Calculated properties

r2SCAN+U run on ZnCo2F6 (space group P42/mnm) finished: density ρ = 4.71 g cm⁻³
r2SCAN+U run on Ni(OH)F (space group Pmn2₁, orthorhombic) finished: theoretical min. direct gap = 4.15 eV
r2SCAN+rVV10 run on TlMn₃AlO₈ (space group R3̄m, rhombohedral) finished: bulk modulus B0 = 67 GPa
r2SCAN run on CoOsBe₄ (space group Imm2, orthorhombic) finished: volume = 9.1 Å3/atom
PBE run on Li2VCoAs2 (space group P-4m2) finished: formation energy = -0.54 eV/atom
r2SCAN linear response, mean field run on BaFe₄O₇ (space group P3̄1c, trigonal) finished: linear-response MFA antiferromagnetic transition temperature T_N = 1348 K
r2SCAN run on NaTaTeO₆ (space group P2₁, monoclinic) finished: formation energy = -2.06 eV/atom
PBE run on BaSi₂O₂N₂ (space group Cmc2₁, orthorhombic) finished: volume = 13.6 Å3/atom; vs experiment: BaSi2O2N2 (Pbcn): volume = 13.27 Å³/atom (diffraction)